First-principles data

Cd1 Mg1 O4 Sn2, 2D sheet | PBEsol (remark: doubtful) | E$_{vac}$ − E$_{VBM}$ 5.39 eV
InGaSeTe [R3m], sheet, 3 layers | PBE+D3(BJ) (remark: doubtful) | E$_{vac}$ − E$_{VBM}$ 4.67 eV
Cs1 Hg1 Se3 Y1 [Cmcm], (110) facet, 4.1 Å thick layer | HSE06@PBE | E$_{vac}$ − E$_{VBM}$ 5.43 eV
Al2 Ga1 In1 P4 [Cm], (010) facet, 5.9 Å thick layer | HSE06@PBE | E$_{vac}$ − E$_{VBM}$ 5.95 eV
rutile GeO2 [P42/mnm], (100) surface, 11.1 Å film | PBEsol | E$_{vac}$ − E$_{VBM}$ 8.35 eV
orthorhombic BaBr2 [Pnma], (001) surface, 4.9 Å film | PBEsol | E$_{vac}$ − E$_{VBM}$ 7.38 eV
Al1 N1, (11$\bar{2}$0) facet, 7.8 Å thick layer | LDA | E$_{vac}$ − E$_{VBM}$ 5.95 eV [expt.: Al1 N1 (P63mc): ionisation energy = 9.5 eV (air-exposed epitaxial film, unchanged after sputter and anneal, synchrotron ARUPS)]
Cd2Zn3S4Se [R3m], (11-20) surface, 8.0 Å film | LDA | E$_{vac}$ − E$_{VBM}$ 6.33 eV
S4 Sn1 Zr1 [P2/m], 2D sheet, 2L | PW91 | E$_{vac}$ − E$_{VBM}$ 6.64 eV
Mg1 Pb4 S6 Sn1 [P2/m], (110) facet, 10.8 Å thick layer | PBE | E$_{vac}$ − E$_{VBM}$ 4.64 eV
Al1 As1 In1 P1 [P3m1], (11$\bar{2}$0) facet, 4.1 Å thick layer | r2SCAN | E$_{vac}$ − E$_{VBM}$ 5.88 eV
InGaAl2N4 [I-4], (100) surface, 9.2 Å film | PBE | E$_{vac}$ − E$_{VBM}$ 4.76 eV
Cd1 Pb1 Se2 [R$\bar{3}$m], (11$\bar{2}$0) facet, 8.3 Å thick layer | HSE06@PBE | E$_{vac}$ − E$_{VBM}$ 5.21 eV
Ga1 In5 Se6, 2D sheet | MS2 (remark: doubtful) | E$_{vac}$ − E$_{VBM}$ 6.10 eV
Cu2 O1 [Pn$\bar{3}$m], (111) facet, 7.5 Å thick layer | PBE+U | E$_{vac}$ − E$_{VBM}$ 4.97 eV [expt.: ionisation energy = 5.54 eV (cuprite, simple cubic, (111) face, 300 K, photoemission with 6 eV laser light)]
Ga2 S4 Zn1 [R$\bar{3}$m], 2D sheet, 1L nanosheet | PBE+D3(BJ) | E$_{vac}$ − E$_{VBM}$ 5.27 eV
Ga4TeSeS2, sheet | HSE06@PBE (remark: doubtful) | E$_{vac}$ − E$_{VBM}$ 6.01 eV
WMoO6 [Pm], sheet, 2 layers | rev-vdW-DF2 (remark: doubtful) | E$_{vac}$ − E$_{VBM}$ 7.86 eV
γ-CuI [F$\bar{4}$3m], (110) facet, 6.3 Å thick layer | PBEsol | E$_{vac}$ − E$_{VBM}$ 4.87 eV [expt.: CuI (F-43m): ionisation energy = 5.2 eV]
HfS3 [P21/m], sheet, 1 layer | vdW-DF2 | E$_{vac}$ − E$_{VBM}$ 6.23 eV
Li3 P1 Se4 [I$\bar{4}$2m], (100) facet, 14.9 Å thick layer | HSE06 | E$_{vac}$ − E$_{VBM}$ 5.96 eV
C2 Nb1 Si1 [P6$_3$mc], (11$\bar{2}$0) facet, 6.4 Å thick layer | PBE | E$_{vac}$ − E$_{VBM}$ 4.13 eV
trigonal Y$_2$O$_2$S, (11$\bar{2}$0) facet, 5.6 Å thick layer | HSE06@PBE | E$_{vac}$ − E$_{VBM}$ 4.99 eV
Sb2Te3 [R-3m], sheet, 2 layers | r²SCAN+rVV10 | E$_{vac}$ − E$_{VBM}$ 4.73 eV
Pt1 S4 Sn1 [P2/m], 2D sheet, 1L nanosheet | PW91 | E$_{vac}$ − E$_{VBM}$ 6.09 eV
CdI2-type MgBr2 [P-3m1], sheet, 4 layers | r²SCAN+D3(BJ) | E$_{vac}$ − E$_{VBM}$ 7.66 eV
Ba2AgSb [Fm-3m], (110) surface, 8.7 Å film | PBE | E$_{vac}$ − E$_{VBM}$ 2.81 eV
alpha-cristobalite SiO2 [P41212], (001) surface, 6.9 Å film | LDA | E$_{vac}$ − E$_{VBM}$ 8.17 eV [expt.: SiO2 (amorphous): ionisation energy = 9.4 eV]
Bi1 Sb1 Se1 Te2 [C2/m], 2D sheet, 1L nanosheet | PBE+D3(BJ) | E$_{vac}$ − E$_{VBM}$ 5.08 eV
1T-SnSe$_2$, 2D sheet, 1L nanosheet | HSE03 | E$_{vac}$ − E$_{VBM}$ 6.39 eV
Al1 Au1 Te2 [R3m], (11$\bar{2}$0) facet, 4.5 Å thick layer | PBEsol | E$_{vac}$ − E$_{VBM}$ 5.49 eV
alpha-LiFeO2-type LiInO$_2$, (100) facet, 6.5 Å thick layer | PBEsol | E$_{vac}$ − E$_{VBM}$ 5.50 eV